First-principles data

Crystal & Symmetry & Case & Theory & Remark & Result & experiment \\
\hline
orthorhombic Mn$_{2}$AlC$_{2}$ & Cmmm & - & DFT-PBEsol & - & DOS within ~0.2 eV of E$_{F}$ 0.703 states/eV per atom; degree of spin polarisation around E$_{F}$ -2.43 %; largest atomic spin magnetic moment 0.261 Bohr magnetons & - \\
orthorhombic Hf$_{2}$TiSe$_{6}$ & Immm & - & DFT-r2SCAN & - & DOS within ~0.2 eV of E$_{F}$ 0.540 states/eV per atom; degree of spin polarisation around E$_{F}$ 70.86 %; largest atomic spin magnetic moment 0.599 Bohr magnetons & - \\
monoclinic TaMo$_{5}$N$_{6}$ & C2/m & - & MACE-MPA-0 (machine-learned potential) & - & modulus of rigidity (Hill average) 191.8 GPa; E$_{Hill}$ 496.5 GPa & - \\
beta-Si3N4 & P63/m & +2.4% uniaxial strain along [1-100] & DFT-PBE & - & atomic volume 10.8 A^3/atom & unstrained Si3N4 (P63/m): volume 10.42 Å³/atom (diffraction) \\
monoclinic NaLaScNbO$_{6}$ & C2/m & +2% uniaxial deformation along [100] & DFT-PBEsol & - & atomic volume 12.7 A^3/atom & - \\
tetragonal NaLiH$_{2}$ & P4/mmm & - & DFT-PBEsol & - & bulk elastic modulus 30 GPa & - \\
monoclinic Mo$_{4}$S$_{7}$Se & Pm & ε = +2.25% along [010], all other strain components zero & PBE+D3(BJ) & - & mean nearest-neighbour (NN) spacing 2.407 angstrom; min. Se–1NN distance 2.521 angstrom; distance from selenium to the furthest atom in its first coordination sphere 2.531 angstrom & - \\
tetragonal Hf$_{5}$SiN$_{8}$ & I-4 & - & PBE0@PBE & - & calculated minimum vertical band gap 3.410 eV & - \\
rhombohedral Pb$_{2}$SeTe & R3m & - & DFT (LDA) & - & atomic volume 37.8 A^3/atom & - \\
orthorhombic CdCuSSe & Pmm2 & - & DFT-PBE & - & DOS within ~0.2 eV of E$_{F}$ 0.758 states/eV per atom; avg. Fermi velocity v$_{F}$ 2.984 10⁵ m/s; modulus of rigidity (Hill average) 10.70 GPa; E$_{Hill}$ 30.22 GPa; Poisson's ratio from the Hill-averaged bulk and shear moduli 0.413; polycrystalline longitudinal elastic wave velocity v$_{l}$ 3.781 km/s & - \\
rhombohedral CoAg$_{2}$Al$_{2}$ & R-3m & ferromagnetic configuration & WC & - & magnetic moment 0.10 Bohr magnetons per atom & - \\
orthorhombic HfTi$_{3}$ & Imm2 & +1.2% uniaxial deformation along [100] & DFT-PBEsol & - & a-axis length 3.027 angstrom; unit-cell edge length b 9.361 angstrom; c-axis lattice parameter 5.102 angstrom; mass density 7.400 g/cm³; mean nearest-neighbour (NN) spacing 2.881 angstrom; min. Ti–1NN distance 2.870 angstrom & - \\
tetragonal SnGe$_{3}$ & P-4m2 & biaxially strained by +2% in the (110) plane & GFN1-xTB (tight binding) & - & E$_{strained}$ − E$_{unstrained}$ 5.886 meV/atom; average in-plane stress (tensile positive) 1.752 GPa & - \\
tetragonal GaAlP$_{2}$ & P-4m2 & +1.5% (001) biaxial strain, out-of-plane dimension fixed & GFN1-xTB (tight binding) & without LO-TO splitting & top zone-centre optical mode 376 cm^-1 & - \\
hexagonal LiCaP & P-62m & - & DFT-PBEsol & doubtful & average ε$_{∞}$ 8.458 & - \\
trigonal SnSiGe$_{2}$ & P3m1 & biaxially strained by -2% in the (0001) plane & PET-MAD-S 1.6 (machine-learned potential) & - & atomic volume 24.3 A^3/atom & - \\
monoclinic Ba$_{4}$InNbO$_{8}$ & C2/m & +3% (100) biaxial strain, out-of-plane dimension fixed & DFT-r2SCAN & - & mean nearest-neighbour (NN) spacing 2.249 angstrom; min. In–1NN distance 2.134 angstrom; distance from indium to the furthest atom in its first coordination sphere 2.319 angstrom & - \\
monoclinic NbAlBi & Cc & - & DFT-PBE & - & DOS within ~0.4 eV of E$_{F}$ 0.602 states/eV per atom & - \\
SnO2 & P3221 & - & MACE-MPA-0 (machine-learned potential) & - & elastic stiffness coefficient c$_{44}$ 5.04 GPa; Poisson's ratio from the Hill-averaged bulk and shear moduli 0.176; polycrystalline longitudinal elastic wave velocity v$_{l}$ 1.606 km/s; v$_{t}$ (polycrystal) 1.007 km/s; Debye temperature from elastic constants 123.0 K & SnO2 (P42/mnm): Poisson's ratio 0.29 (single crystal, Voigt-Reuss-Hill average of ultrasonic elastic constants), longitudinal speed of sound 6.91 km/s (polycrystal, ultrasonic); SnO2 (cassiterite, P42/mnm): transverse speed of sound 3.4 km/s; SnO2 (rutile, P42/mnm): Debye temperature 563 K \\
rhombohedral Sc$_{3}$Al$_{2}$N$_{5}$ & R-3m & +2.4% (0001) biaxial strain, out-of-plane dimension fixed & DFT-PBEsol & - & calculated minimum vertical band gap 1.616 eV & - \\
oldhamite (CaS) & - & external pressure of 1 GPa & HSE06@PBE & - & calculated E$_{gap}$ 3.56 eV & CaS (Fm-3m) at ambient pressure: band gap 4.5 eV \\
tetragonal NbNi$_{9}$Ga$_{2}$ & P4/mmm & - & PET-OMat-S (machine-learned potential) & - & modulus of rigidity (Hill average) 89.65 GPa; E$_{Hill}$ 232.4 GPa; elastic stiffness coefficient c$_{11}$ 274.5 GPa; elastic stiffness coefficient c$_{12}$ 146.2 GPa; elastic stiffness coefficient c$_{13}$ 151.8 GPa; elastic stiffness coefficient c$_{33}$ 260.8 GPa & - \\
Ru4SiPb & P-6m2 & - & DFT-r2SCAN & doubtful: it includes the strain energy of another functional's geometry & ΔE$_{f}$ 0.36 eV per atom & - \\
hexagonal PbO & P6$_{3}$/mmc & - & DFT-r2SCAN & - & ΔE$_{f}$ -0.95 eV per atom & PbO (litharge (red), P4/nmm): formation enthalpy -219 kJ/mol (298.15 K) \\
orthorhombic InB$_{3}$N$_{4}$ & Imm2 & external pressure of 3 GPa & r2SCAN+rVV10 & - & DOS within ~0.2 eV of E$_{F}$ 0.036 states/eV per atom & - \\
monoclinic WMoGe$_{2}$Si$_{2}$ & Cm & biaxially strained by +1% in the (001) plane & DFT-PBEsol & - & distance from tungsten to the furthest atom in its first coordination sphere 2.749 angstrom; strain along the (001) plane normal -0.347 % & - \\
hexagonal Fe$_{2}$SnSi & P-6m2 & - & DFT-PBE & doubtful: it includes the strain energy of another functional's geometry & ΔE$_{f}$ -0.03 eV per atom & - \\
h-BN & P6$_{3}$/mmc & -1.6% uniaxial deformation along [11-20] & GFN1-xTB (tight binding) & - & E$_{strained}$ − E$_{unstrained}$ 5.838 meV/atom; uniaxial stress (+ tensile, − compressive) -12.85 GPa & - \\
orthorhombic Ba$_{3}$HfPb$_{2}$O$_{9}$ & Amm2 & - & revPBE & doubtful: it includes the strain energy of another functional's geometry & ΔE$_{f}$ -2.03 eV per atom & - \\
CoVTe₄ (cobalt vanadium telluride) & Cmmm & - & SevenNet-0 (machine-learned potential) & without LO-TO splitting & top zone-centre optical mode 181 cm^-1 & - \\
rock-salt InAs & Fm-3m & - & DFT-PBEsol & - & mass density 6.974 g/cm³; mean nearest-neighbour (NN) spacing 2.827 angstrom; a-axis length 5.654 angstrom; mean As-site bond distance (CN = 6) 2.827 angstrom & InAs (F-43m): density 5.66 g/cm³ (given as specific gravity) \\
rhombohedral RuIrSi$_{4}$ & R-3m & lattice fixed to that of RuCoSi$_{4}$ & DFT-PBEsol & - & mean nearest-neighbour (NN) spacing 2.364 angstrom; mean Ir-site bond distance (CN = 8) 2.388 angstrom & - \\